Calculations on YPS4 (space group C2/m) with r²SCAN+rVV10 yield an atomic volume of 24.8 Å^3/atom. When YPS4 (I41/acd) is measured, the volume is 22.47 Å³/atom (diffraction). With r²SCAN+rVV10, we obtain for a random alloy of Hf0.733Ti0.267S3 (space group P21/m) an atomic volume of 20.0 Å^3/atom. With DFT-r2SCAN, we obtain for Na8Ga2O7 (space group P21/c) an atomic volume of 13.1 Å^3/atom. As measured, it has a volume of 13.38 Å³/atom (diffraction). Calculations on a statistically disordered mixed crystal of Fe3.75V1.25SiB2 (space group I4/mcm) with DFT-r2SCAN yield an atomic volume of 10.2 Å^3/atom. With r²SCAN+rVV10, we obtain for a statistically disordered mixed crystal of WxTa1−xS2 (x = 0.5) (space group R3m) an atomic volume of 18.7 Å^3/atom. Calculations on a random alloy of Ti3.75Zr1.25Ge3 (space group P63/mcm) with DFT-r2SCAN yield an atomic volume of 17.0 Å^3/atom. With DFT-r2SCAN, we obtain for ScHfN2 (space group R-3m) an atomic volume of 11.5 Å^3/atom. With DFT-r2SCAN, we obtain for orthorhombic YF3 an atomic volume of 12.0 Å^3/atom. As measured, it has a volume of 11.95 Å³/atom (diffraction). Calculations on Cr5Se8 (space group C2/m) with DFT-r2SCAN yield an atomic volume of 20.5 Å^3/atom. Calculations on a statistically disordered mixed crystal of CuAlxGa1−xSe2 (x = 0.375) (space group I-42d) with DFT-r2SCAN yield an atomic volume of 21.7 Å^3/atom. With r²SCAN+rVV10, we obtain for RbTlSnS2 (space group C2/m) an atomic volume of 31.4 Å^3/atom. With DFT-r2SCAN, we obtain for a statistically disordered mixed crystal of TixMn1−xB2 (x = 0.25) (space group P6/mmm) an atomic volume of 8.1 Å^3/atom. With DFT-r2SCAN, we obtain for a statistically disordered mixed crystal of Cr1−xMox (x = 0.75) (space group Im-3m) an atomic volume of 15.0 Å^3/atom. With DFT-r2SCAN, we obtain for a statistically disordered mixed crystal of BexMn1−xSe (x = 0.75) (space group F-43m) an atomic volume of 19.0 Å^3/atom. With r²SCAN+rVV10, we obtain for ScPu2Br6 (space group C2/m) an atomic volume of 30.2 Å^3/atom. With DFT-r2SCAN, we obtain for a random alloy of GdAl0.75Ga0.25O3 (space group Pnma) an atomic volume of 10.6 Å^3/atom. With DFT-r2SCAN, we obtain for PtCuSn2 (space group P-3m1) an atomic volume of 19.5 Å^3/atom. Calculations on Sr2CuGa (space group R3m) with r²SCAN+rVV10 yield an atomic volume of 32.7 Å^3/atom. With r²SCAN+rVV10, we obtain for a statistically disordered mixed crystal of AgAlTeS (space group I-42d) an atomic volume of 25.1 Å^3/atom. With DFT-r2SCAN, we obtain for a statistically disordered mixed crystal of MoxW1−xB (x = 0.5) (space group Cmcm) an atomic volume of 10.3 Å^3/atom. Calculations on Na2Se3 (space group Pnma) with DFT-r2SCAN yield an atomic volume of 24.8 Å^3/atom. With r²SCAN+rVV10, we obtain for a statistically disordered mixed crystal of Mo(Se1−xTex)2 (x = 0.75) (space group P63/mmc) an atomic volume of 24.6 Å^3/atom. With DFT-r2SCAN, we obtain for Ag2CuPS4 (space group I-4) an atomic volume of 19.9 Å^3/atom. Calculations on HgBeSe2 (space group I-42d) with DFT-r2SCAN yield an atomic volume of 22.4 Å^3/atom. With DFT-r2SCAN, we obtain for a statistically disordered mixed crystal of Nb1.5V1.5B4 (space group Immm) an atomic volume of 9.5 Å^3/atom. With r²SCAN+rVV10, we obtain for SrAl (space group R-3m) an atomic volume of 36.8 Å^3/atom. With DFT-r2SCAN, we obtain for BaAg2S2 (space group P-3m1) an atomic volume of 24.1 Å^3/atom. As measured, it has a volume of 23.97 Å³/atom (diffraction). With r²SCAN+rVV10, we obtain for KAgSe (space group P4/nmm) an atomic volume of 25.4 Å^3/atom. Measurements on it find a volume of 25.84 Å³/atom (diffraction). With DFT-r2SCAN, we obtain for a statistically disordered mixed crystal of Mg(TaxBi1−x)2O6 (x = 0.643) (space group P42/mnm) an atomic volume of 11.9 Å^3/atom. With r²SCAN+rVV10, we obtain for mitrofanovite Pt3Te4 (space group R-3m) an atomic volume of 23.7 Å^3/atom. Experiment gives it a volume of 23.21 Å³/atom (diffraction). With DFT-r2SCAN, we obtain for a statistically disordered mixed crystal of MnxY1−xCoGe (x = 0.5) (space group Pnma) an atomic volume of 15.6 Å^3/atom. With DFT-r2SCAN, we obtain for Sr3Mn2WO9 (space group P-3m1) an atomic volume of 12.2 Å^3/atom.